Calculated properties

1. Ba2NiUO6 in Fm-3m: DFT-r2SCAN calculated electronic band gap 1.37 eV
2. Ca2FePdO6 in P2_1/c, monoclinic: DFT-HSE06 calculated electronic band gap 0.19 eV
3. MgBe2Se3 in Cmc2_1, orthorhombic: DFT-HSE06 calculated electronic band gap 4.37 eV
4. ZrNi3P2 in C2/m, monoclinic: DFT-r2SCAN calculated electronic band gap 0.00 eV
5. (C4H6O4)(CH4ON2) in P-1: DFT-HSE06 calculated electronic band gap 4.78 eV
6. FeOBr in Pmmn: r2SCAN+U+rVV10 calculated electronic band gap 1.63 eV
7. Ba2Ti5O9 in P4/mmm, tetragonal: DFT-r2SCAN calculated electronic band gap 0.00 eV
8. ZnGaON in Pmc21: DFT-r2SCAN calculated electronic band gap 0.80 eV
9. GaGeO3 in P-31m: DFT-HSE06 calculated electronic band gap 3.93 eV
10. cubic K2TeBr6: DFT-HSE06 calculated electronic band gap 2.37 eV [measured: K2TeBr6 (P21/c): optical gap = 2.17 eV (optical)]
11. Rb2Pb2S3 in I2_13, cubic: DFT-HSE06 calculated electronic band gap 2.12 eV
12. Eu2ZnGe3 in P63/mmc: DFT-r2SCAN calculated electronic band gap 0.00 eV
13. ErBO3 in C2/c: DFT-HSE06 (remark: 4f levels left out) calculated electronic band gap 7.42 eV
14. AgZnGaTe3 in Cm, monoclinic: QSGW calculated electronic band gap 1.44 eV
15. Li2CaGeSe4 in I-42m, tetragonal: DFT-r2SCAN calculated electronic band gap 1.57 eV
16. GdNi4Cd in F-43m, cubic: DFT-r2SCAN calculated electronic band gap 0.00 eV